Calculated properties

formula, symmetry, functional, remark, net magnetic moment μ [μB per atom], lab value
cubic Ca3Ga2V3O12, Ia-3d, DFT-r2SCAN, the magnetic order is undecided, 0.1, -
monoclinic Hf2ZrTa2Fe2Os5Ir3Al5, C2, DFT-r2SCAN, -, 0.0, -
rhombohedral Bi2AuTe5, R-3m, r2SCAN+D4, -, 0.0, -
tetragonal SrMgPF, P4/nmm, DFT-HSE06, -, 0.0, -
Cu6HfWTe4Se4, F-43m, DFT-r2SCAN, -, 0.0, -
tetragonal Mn2Ga5, P4/mbm, DFT-r2SCAN, the magnetic order is undecided, 0.7, saturation moment per atom 0.3871 μB (magnetisation measurement)
tetragonal Be4ThN4, P4/nbm, DFT-r2SCAN, -, 0.0, -
orthorhombic RuRh4Pd2Hg3Ga6, Pmmm, DFT-r2SCAN, -, 0.0, -
Al2Cr4O9, P321, DFT-HSE06, -, 0.0, -
Sc4P3, I-43d, DFT-r2SCAN, -, 0.0, -
rhombohedral Cs3Ir2H9, R-3c, DFT-r2SCAN, -, 0.0, -
Sc2C, R-3m, DFT-r2SCAN, the magnetic order is undecided, 0.1, -
cubic pyrochlore bismuth pyrotitanate, -, DFT-r2SCAN, -, 0.0, -
hexagonal Y3MnSi5, P-62m, DFT-r2SCAN, -, 0.3, -
trigonal NiTiTeO6, P-31c, r2SCAN+U, -, 0.0, -
stibnite-type bismuth sulphide, -, r2SCAN+D4, -, 0.0, -
monoclinic AuAl15Ti8O40, Pm, DFT-HSE06, -, 0.0, -
monoclinic WRe, P2_1/m, DFT-r2SCAN, -, 0.0, -
trigonal trizinc dinitride, P-3m1, DFT-r2SCAN, -, 0.0, -
orthorhombic ScMn2, Cmcm, DFT-r2SCAN, -, 0.0, -
CaEr3Co7Si7, P4/nmm, DFT-PBEsol, 4f moments left out, 0.0, -
hexagonal quicksilver, P6/mmm, DFT-r2SCAN, -, 0.0, -
orthorhombic K5Na24, Cmmm, DFT-r2SCAN, -, 0.0, -
tetragonal ZnGa2GeN4, I-42m, DFT-HSE06, -, 0.0, -